Simulation summary

When TiZn3 [Fm-3m, No. 225] is calculated with GGA-PBEsol, the electrical resistivity at 300 K is 21.2 uOhm cm.
We ran GGA-PBE on Zr2Ag [I4/mmm, No. 139] and found that its electronic density of states near the Fermi level (within about 0.2 eV) is 0.643 states/eV per atom.
We ran GGA-PBEsol on ScGaPAs [P3m1, No. 156] (remark: doubtful) and found that its direction-averaged hole mass m_h (harmonic mean) is 0.193 m_e.
We ran SCAN on InAl2P2As [I-4m2, No. 119] and found that its volume per atom is 22.8 A^3/atom.
We ran AM05 on VNbC [P3m1, No. 156] and found that its volume per atom is 12.3 A^3/atom.
When Sn2GeSi [P-4m2, No. 115] (uniaxial strain ε = +3% along [001]) is calculated with GGA-PBEsol, the volume per atom is 28.0 A^3/atom.
When anti-CdI2-type ditantalum carbide ((0001)-plane biaxial strain: -1.2%) is calculated with r2SCAN meta-GGA, the volume per atom is 13.6 A^3/atom. As measured, unstrained Ta2C (P-3m1) has a volume of 13.77 Å³/atom (293 K, diffraction).
When tetragonal magnesium difluoride is calculated with B3LYP, the calculated minimum vertical band gap is 9.585 eV. Measurements on it find a band gap of 12.0 eV.
We ran PW91 on Na2O [Fm-3m] and found that its effective mass of electrons is 0.33 m_e.
We ran GLLB-SC on Ca2MgC3N6 [C2/m, No. 12] and found that its calculated bandgap is 6.61 eV.
We ran GGA-PBEsol on Ca2ZnN2 [I4/mmm] and found that its lattice parameter a is 3.550 angstrom, its c is 12.46 angstrom, its ρ is 3.670 g/cm3 and its avg. NN distance r_NN is 2.044 angstrom. In experiments on it, a = 3.583, c = 12.658 Å (powder X-ray diffraction).
When L12 Pt3Cu [Pm-3m, No. 221] is calculated with GGA-PBEsol, the calculated bandgap is 0.00 eV.
We ran GGA-PBEsol on NbGa3 [I4/mmm, No. 139] ((001)-plane biaxial strain: +1.5%) and found that its ε_⊥ (normal to the (001) plane) is -0.634 %.
When zinc telluride (ZnTe) [R3m, No. 160] is calculated with GGA-PBEsol, the calculated bandgap is 1.23 eV. Measurements on ZnTe (cubic, F-43m) find a band gap of 2.28 eV (300 K, direct).
When GaAlPSb [P3m1, No. 156] is calculated with GGA-PBEsol, the volume per atom is 24.3 A^3/atom.
We ran GFN1-xTB (tight binding) on GeC [R-3m] (-1.2% uniaxial strain along [0001]) and found that its volume per atom is 12.8 A^3/atom.
When RbK3H4 [Pm-3m, No. 221] is calculated with GGA-PBEsol, the calculated bandgap is 2.91 eV.
We ran r2SCAN meta-GGA on HfWAlC [P-6m2, No. 187] and found that its electrical resistivity at 300 K is 72.9 uOhm cm.
We ran rigid-ion Morse (force field) on MgZnO2 [P-6m2, No. 187] (+2% uniaxial deformation along [1-100], cell otherwise fixed) and found that its min. optical phonon freq. at Γ (imag. as negative) is 215.5 1/cm.
When hcp Re [P63/mmc] (+1.5% biaxial strain in the (10-10) plane) is calculated with EAM (force field), the volume per atom is 15.0 A^3/atom. When unstrained Re (P63/mmc) is measured, the volume is 14.71 Å³/atom (diffraction).
We ran GGA-PBEsol on cubic Laves phase ScAl2 and found that its ρ is 3.077 g/cm3, its avg. NN distance r_NN is 2.816 angstrom, its lattice parameter a is 7.530 angstrom and its Al-site bond length averaged over the 6 nearest neighbours is 2.662 angstrom. Measurements on ScAl2 (Fd-3m) find a density of 3.017 g/cm³ (X-ray density) and a = 7.579 Å (MgCu2 type).
When RuCoGa2 [P4/mmm, No. 123] is calculated with GGA-PBEsol, the elastic modulus C13 is 164.0 GPa, the elastic modulus C33 is 323.2 GPa, the elastic modulus C44 is 115.1 GPa, the Poisson's ratio from the Hill-averaged bulk and shear moduli is 0.300, the longitudinal wave velocity of the polycrystalline aggregate is 5.865 km/s and the polycrystalline shear wave velocity is 3.133 km/s.
We ran GGA-PBE on lead(II) titanate (PbTiO3) [P4mm, No. 99] (at 8 GPa) and found that its volume per atom is 12.2 A^3/atom. In the lab, PbTiO3 (P4mm) at ambient pressure shows a volume of 12.63 Å³/atom (diffraction).
When A15 Mo3Ga [Pm-3n] is calculated with GGA-PBE, the volume per atom is 15.3 A^3/atom. In the lab, it shows a volume of 15.11 Å³/atom (300 K, diffraction).
When GaAlN2 [P4/mmm] (-0.75% uniaxial strain along [110]) is calculated with PBE0@PBE, the calculated minimum vertical band gap is 4.186 eV.
When NiAs-type SnCu [P63/mmc, No. 194] (at 2 GPa) is calculated with vdW-DF-cx (remark: without LO-TO splitting), the maximum zone-center phonon frequency (no LO-TO splitting) is 251 1/cm.
When B1 caesium iodide is calculated with DFT-LDA, the bulk modulus K is 13 GPa. In experiments on CsI (CsCl type, Pm-3m), the bulk modulus is 12.6 GPa (286 K, adiabatic, from single-crystal constants, ultrasonic pulse).
We ran HSE06@PBE on brucite (MgH2O2) (at 3 GPa) and found that its calculated bandgap is 6.78 eV.
We ran PET-OMAD-S (machine-learned potential) on rock-salt zirconium(IV) carbide (at 6 GPa) and found that its VRH shear modulus G is 147.7 GPa, its polycrystalline Young's modulus (Hill) is 365.4 GPa, its elastic modulus C11 is 524.9 GPa, its elastic modulus C12 is 84.83 GPa, its elastic modulus C44 is 112.5 GPa and its Poisson's ratio from the Hill-averaged bulk and shear moduli is 0.237. In experiments on ZrC (Fm-3m) at ambient pressure, the shear modulus is 163.5 GPa (isotropic average), the Young's modulus is 407 GPa (single crystal), the C11 is 472 GPa (single crystal, 298 K, carbon-deficient, ZrC0.89 to ZrC0.94), the C44 is 160 GPa (roughly, at room temperature, from phonon dispersion curves) and the Poisson's ratio is 0.19 (298 K). In experiments on ZrC (rock salt (B1), Fm-3m) at ambient pressure, the C12 is 100 GPa.
We ran PET-OMAD-S (machine-learned potential) on epsilon-titanium(II) hydride [I4/mmm, No. 139] (at 12 GPa) (remark: without LO-TO splitting) and found that its maximum zone-center phonon frequency (no LO-TO splitting) is 1444 1/cm.
When chalcopyrite lithium gallium ditelluride is calculated with GGA-PBEsol (remark: doubtful), the effective mass of electrons is 0.50 m_e.
We ran GGA-PBEsol on hawleyite (cadmium monosulfide) (at 2 GPa) and found that its volume per atom is 23.9 A^3/atom. When CdS (F-43m) at ambient pressure is measured, the volume is 24.81 Å³/atom (diffraction).